DFT results

Formula; Symmetry; Theory; Volume [Å³ per atom]; experiment
Ba2FeInO6; P4/mmm; r2SCAN+U; 14; -
AlIn2Sr3; Pnma; DFT (r2SCAN); 36; -
AuCuCaGe2; I-4m2; DFT (r2SCAN); 19; -
SnAs4Te7; P-3m1; r2SCAN+rVV10; 29; -
AuCaF4; I4/mcm; DFT (r2SCAN); 14; -
Pb4I3Br5; P3m1; r2SCAN+rVV10; 38; -
MoKFr2Cl6; Fm-3m; r2SCAN+U+rVV10; 31; -
Co2BiF9; C2; r2SCAN+U; 14; -
NpBiNa2O6; P21/c; DFT (r2SCAN); 14; -
LaPt4In6; I-42m; DFT (r2SCAN); 22; -
Al4SnSe7; Pc; r2SCAN+rVV10; 26; -
CePaCo2P2; P-3m1; DFT (r2SCAN); 17; -
CoCaP2O7; P21/c; r2SCAN+U; 12; CoCaP2O7 (P-1): volume 11.65 Å³/atom (diffraction)
Mg3Pt; P63/mmc; DFT (r2SCAN); 19; volume 18.87 Å³/atom (diffraction)
PdFeO4; I41md; r2SCAN+U; 10; -
Pt4MgY2Si3; P-4m2; DFT (r2SCAN); 18; -
VRhMnSe4; P1; DFT (r2SCAN); 20; -
SnMn2LiO6; P1; r2SCAN+U; 10; -
Tl3PuSb2Te6; C2/m; r2SCAN+rVV10; 34; -
LiGaVO4; C2/m; r2SCAN+U; 10; -
AuIrBaSb2; P4/nmm; r2SCAN+rVV10; 24; -
AlZn2Pd4Ca; R-3m; DFT (r2SCAN); 16; -
Sn3PdSr; I4mm; DFT (r2SCAN); 26; volume 25.77 Å³/atom (diffraction)
In2YRbCl6; R3; r2SCAN+rVV10; 32; -